formula, space group, system, method, average volume per atom [Å³ per atom], measured
hexagonal Sc4GaC2Pb, No. 187, -, r2SCAN-L, 17.9, -
triclinic TlInSn2Bi2, No. 1, -, PET-OMat-S (machine-learned potential), 30.3, -
monoclinic Ti7Mn2, No. 12, -, SevenNet-l3i5 (machine-learned potential), 15.2, -
tetragonal NbMoAl6, No. 123, -1.5% uniaxial strain along [001], DFT-PBEsol, 15.1, -
WC-type niobium nitride, No. 187, -, CHGNet 0.3.0 (machine-learned potential), 11.1, volume = 10.44 Å³/atom (diffraction)
tetragonal Ti6ZnSn, No. 123, +0.75% biaxial strain in the (001) plane, DFT (r2SCAN), 17.1, -
Sc3Se2S, Immm, -, DFT (r2SCAN), 19.6, -
monoclinic TiCo5, No. 8, +1.5% biaxial strain in the (010) plane, MACE-MPA-0 (machine-learned potential), 11.8, -
monoclinic Cs2CaMn2Te4, No. 12, -, DFT (r2SCAN), 37.3, -
hexagonal Cd3PtGa3Ge2, No. 189, at 6 GPa, DFT-PBEsol, 17.5, -
PdTa2Te5Se, Cm, -, r2SCAN+rVV10, 26.8, -
rhombohedral Zr5S8, No. 166, -, vdW-DF3-opt2, 20.6, -
monoclinic Ag4Au4Al, No. 8, -, EAM (force field), 16.8, -
A15 V3Sn, Pm-3n, -1.5% biaxial strain in the (111) plane, HSE12s, 14.7, unstrained V3Sn (Pm-3n): volume = 15.44 Å³/atom (diffraction)
orthorhombic carbon disulfide, No. 64, -, r2SCAN+D3(BJ), 25.5, -
tetragonal BaAg2GaSe4, No. 121, -, hybrid DFT (HSE06), 26.2, -
TiRuRhAl, F-43m, +1.2% biaxial strain in the (110) plane, DFT-PBEsol, 13.9, -
BeCd4S5, I-4, +2.25% biaxial strain in the (001) plane, PET-MAD-S 1.6+D3(BJ) (machine-learned potential), 22.5, -
trigonal Nb3CrAl2B2, No. 156, -, DFT (r2SCAN), 14.3, -
C4H4N6S2, C2/c, at 8 GPa, r2SCAN+D3(BJ), 8.9, "C4H4N6S2 (C2/c) at ambient pressure: volume = 11.82 Å³/atom (293 K, diffraction)"
MnS, I-4m2, -, DFT (LDA), 17.5, MnS (F-43m): volume = 21.95 Å³/atom (diffraction)
tetragonal Sr2HgSn, No. 123, P4/mmm order with 33% unlike pairs, PET-OMAD-S (machine-learned potential), 30.9, -
vacancy-ordered double perovskite cesium tellurium iodide, -, -, r2SCAN+D3(BJ)-ATM, 45.3, -
CsCdCoH6, P312, at 3 GPa, DFT (r2SCAN), 12.7, -
CoRuFe16, C2/m, -, DFT-PBEsol, 10.1, -
cubic ZrP12, No. 225, -, HISS, 18.7, -
monoclinic Zr3W3C5, No. 8, +2% biaxial strain in the (001) plane, DFT-PBEsol, 12.5, -
orthorhombic V2Cu, No. 69, -, DFT (r2SCAN), 12.7, -
monoclinic CdZnSeTe, No. 9, -, PET-OMAD-S (machine-learned potential), 27.9, -
trigonal Li2SrO2, No. 164, -, DFT (LDA), 11.5, -
AgAlGeSe4, I-4, -, WC, 24.3, -
trigonal VMnGaC, No. 164, -, MACE-MPA-0 (machine-learned potential), 11.5, -